First-principles data

crystal	space group	system	functional	remark	result	experiment
Ti6AgIn	Pm-3	at 1.5 GPa	HISS	-	D(E) averaged from about 0.2 eV below to about 0.2 eV above EF 0.270 states/eV per atom	-
Mo4N3 (molybdenum nitride)	#139	on the lattice of Ti4N3	LDA	-	D(E) averaged from about 0.2 eV below to about 0.2 eV above EF 0.859 states/eV per atom	-
Ta-Fe compound Ta4Fe3	#191	-	v2-sregTM	-	D(E) averaged from about 0.2 eV below to about 0.2 eV above EF 0.736 states/eV per atom; spin polarization ratio near the Fermi energy 7.98 %; max. atomic spin moment ms 1.646 μ_B	-
Fe-Ni-Al-Ga compound Fe4Ni2AlGa	#115	-	r²SCAN	-	D(E) averaged from about 0.2 eV below to about 0.2 eV above EF 0.464 states/eV per atom; spin polarization ratio near the Fermi energy -15.15 %; max. atomic spin moment ms 2.850 μ_B	-
InS	Pm-3m	-	GW (G0W0@PBEsol)	-	D(E) averaged from about 0.2 eV below to about 0.2 eV above EF 0.244 states/eV per atom; mean Fermi velocity ⟨vF⟩ 10.91 10⁵ m/s	-
TaNbC2 (tantalum niobium carbide)	#187	at 5 GPa	r²SCAN	-	D(E) averaged from about 0.2 eV below to about 0.2 eV above EF 0.347 states/eV per atom; mean Fermi velocity ⟨vF⟩ 4.805 10⁵ m/s	-
Mn2AlB2 MAB phase	-	-	optPBE-vdW	-	D(E) averaged from about 0.2 eV below to about 0.2 eV above EF 0.532 states/eV per atom; spin polarization ratio near the Fermi energy 13.05 %; max. atomic spin moment ms 0.312 μ_B	ordered moment = 0.71 μB (for Mn, 1.6 K, neutron powder diffraction)
AlAuB4 (aluminum gold boride)	#191	at 12 GPa	MS2	-	D(E) averaged from about 0.2 eV below to about 0.2 eV above EF 0.114 states/eV per atom	-
W-Mo compound W2Mo3	#12	-	rev-vdW-DF2	-	D(E) averaged from about 0.2 eV below to about 0.2 eV above EF 0.544 states/eV per atom	-
B2 MnPd	#221	-1.2% biaxial strain in the (001) plane	HSE06	not the ground state	D(E) averaged from about 0.2 eV below to about 0.2 eV above EF 0.309 states/eV per atom; spin polarization ratio near the Fermi energy -11.01 %; max. atomic spin moment ms 4.486 μ_B; mean biaxial stress (tension positive) 1.783 GPa	unstrained MnPd (P4/mmm): ordered moment = 4.4 μB (for Mn, neutron diffraction)
LiCoN (lithium cobalt nitride)	#31	+1.5% biaxial strain in the (010) plane	r²SCAN	-	D(E) averaged from about 0.2 eV below to about 0.2 eV above EF 0.502 states/eV per atom; strain energy 2.787 meV atom⁻¹; mean biaxial stress (tension positive) 3.352 GPa	-
In4AuSb5 (indium gold antimonide)	#166	on the lattice of In4GaSb5	PBEsol	doubtful	D(E) averaged from about 0.2 eV below to about 0.2 eV above EF 0.526 states/eV per atom	-